Computed values

FrTaTeO6 in Imma / r2SCANh / volume per atom 15.2 Å3/atom
Sr2Al2O5 in Ima2 / an estimate of Ce³⁺'s light (r2SCAN+U ΔSCF and a learned potential's force constants) / estimated Ce³⁺ Stokes shift 0.79 eV / estimated PL linewidth of each Ce(III) doublet component at room temperature 371 meV
Nd2MgNiO6 in P21/c / HSE06 (remark: 4f levels left out) / calculated E$_{gap}$ 2.90 eV
CrMnO$_4$ in Cmcm / r2SCAN+U / volume per atom 12.7 Å3/atom; vs observed: volume 12.84 Å³/atom (298 K, diffraction)
Ca9Lu2O12 in C2/m / HSE06 / calculated smallest direct gap 5.24 eV / ρ 4.58 g cm⁻³ / energy above the lowest-energy combination of other phases 37 meV atom⁻¹
BaHgSe in P4/nmm, neutral selenium-site vacancy (VSe), Se-rich / r2SCAN+rVV10 / formation energy E$_f$ 2.61 eV
Zn3TaN4 in Pmn21 / r2SCAN / magnetic moment 0.12 μB/atom
BaCd$_{26}$OS$_{26}$ in Fm$\bar{3}$m / r2SCANh / ρ 5.94 g cm⁻³ / energy above the lowest-energy combination of other phases 113 meV atom⁻¹